Simulation summary

Al$_3$Cu$_4$ (C2/m, monoclinic) by DFT-r2SCAN → density ρ 6.206 g/cm^3, average nearest-neighbor distance 2.537 Å, lattice constant a 8.486 Å, b 2.757 Å, c-axis lattice parameter 7.679 Å, ∠(a, c) of the conventional cell 93.38 deg [experiment: Al3Cu4 (ζ): density = 5.6 g/cm³]
cubic Mg$_2$Ge, (111)-plane biaxial strain: +2% by SevenNet-l3i5+D3(BJ) (machine-learned potential) → strain energy per atom 4.847 meV atom⁻¹, mean in-plane stress (negative in compression) 1.786 GPa
PdCu2Ag (P4/mmm) by OFR2 → formation enthalpy -0.03 eV atom⁻¹
GaSc$_6$Si (P$\bar{6}$m2, hexagonal) by PET-OMAD-S (machine-learned potential) → elastic tensor component C$_{44}$ 51.79 GPa, Poisson's ratio from the Hill-averaged bulk and shear moduli 0.245, polycrystalline longitudinal sound velocity 5.642 km s⁻¹, shear sound speed (polycrystalline) 3.280 km s⁻¹, elastic-constant Debye temperature T$_D$ 401.5 K
Mo$_4$Ta$_3$Nb$_2$ (P$\bar{3}$m1, trigonal), at the lattice parameters of Nb$_2$W$_3$Mo$_4$ by DFT-r2SCAN → DOS within ~0.2 eV of E$_F$ 0.664 states/eV per atom
C$_{48}$H$_{26}$N$_{20}$ (P$\bar{1}$, triclinic), P = 1.5 GPa by HSE06+D3(BJ) (remark: doubtful: the gap is so narrow that the bands may be crossed or inverted) → calculated E$_{gap}$ 0.11 eV
TaO$_2$ (I4$_1$/a, tetragonal) by DFT-PBEsol → cell volume per atom 11.6 Å³/atom [experiment: volume = 11.31 Å³/atom (diffraction)]
S2 Se2 V1 W1 (P3m1) by r2SCAN+rVV10 → formation enthalpy -0.70 eV atom⁻¹
Fe$_2$Y (Fd$\bar{3}$m, cubic) by DFT-r2SCAN (remark: doubtful) → formation enthalpy 0.02 eV atom⁻¹
In$_2$Rh$_4$HfSi (P4/mmm, tetragonal) by DFT-HSE06 → formation enthalpy -0.80 eV atom⁻¹
hexagonal Li3Sb (P63/mmc), +3.6% biaxial strain in the (0001) plane, other dimensions held by DFT-PBEsol → lowest optical phonon frequency at Γ (imaginary shown as negative) 49.21 cm⁻¹, one-third of the trace of the high-frequency dielectric tensor 8.414, directionally averaged long-wavelength refractive index 2.901
Co$_4$Rh$_3$Ni (P4mm, tetragonal), uniaxial strain ε = -2.25% along [110] by MACE-MPA-0 (machine-learned potential) → strain energy per atom 3.869 meV atom⁻¹, uniaxial tensile stress (negative in compression) -4.474 GPa
PdZrBa$_2$O$_6$ (Fm$\bar{3}$m, cubic) by DFT (LDA) (remark: doubtful) → directional harmonic mean hole mass ⟨1/m$_h$*⟩⁻¹ 2.338 m₀
C$_{18}$H$_{12}$N$_2$O$_2$ (P$\bar{1}$, triclinic) by rVV10 → cell volume per atom 9.4 Å³/atom [experiment: volume = 9.83 Å³/atom (diffraction)]
AlMo$_3$Nb$_3$Zr (R3, rhombohedral) by DFT-r2SCAN (remark: doubtful: the average over energy may be far from the value at the Fermi level itself, and can even change the other way) → DOS within ~0.2 eV of E$_F$ 0.591 states/eV per atom
CrRb$_2$Cl$_2$Br$_2$ (I4/mmm, tetragonal) by SevenNet-l3i5 (machine-learned potential) → B$_0$ 15 GPa
Ca$_5$B$_3$O$_9$F (Cm, monoclinic), [100]–[010] shear strain: +2.25% by DFT-r2SCAN (remark: doubtful) → directional harmonic mean hole mass ⟨1/m$_h$*⟩⁻¹ 3.121 m₀
Mg$_3$SiS$_2$F$_6$ (P$\bar{3}$m1, trigonal) by SevenNet-l3i5+D3(BJ) (machine-learned potential) → B$_0$ 67 GPa
BiMgF$_6$ (C2/m, monoclinic) by r2SCAN+D3(BJ) → mean bond length between the Mg site and its 6 nearest neighbours 1.988 Å
SnNiAg (F$\bar{4}$3m, cubic) by PET-OMat-S (machine-learned potential) → lowest optical phonon frequency at Γ (imaginary shown as negative) 127.2 cm⁻¹
GaNa$_4$Br$_5$ (C2/m, monoclinic) by DFT-PBEsol → calculated smallest direct gap 3.412 eV
RhBiSe (P213), at 3 GPa by PET-OMat-S (machine-learned potential) → cell volume per atom 21.0 Å³/atom
Pd$_3$Pb$_2$O$_5$ (Cmmm, orthorhombic), P = 15 GPa by optB88-vdW → calculated E$_{gap}$ 0.00 eV
ordered Mg$_2$PdGa$_{0.5}$Al$_{0.5}$ (P$\bar{6}$2m, hexagonal) by PET-MAD-S 1.6 (machine-learned potential) → polycrystalline shear modulus in the Voigt-Reuss-Hill approximation 41.42 GPa, VRH Young's modulus 105.9 GPa, highest Gamma-point phonon wavenumber of the calculated cell 350.4 cm⁻¹, E − E(P$\bar{6}$m2 ordering) -3.323 meV atom⁻¹, Poisson's ratio from the Hill-averaged bulk and shear moduli 0.278, polycrystalline longitudinal sound velocity 5.340 km s⁻¹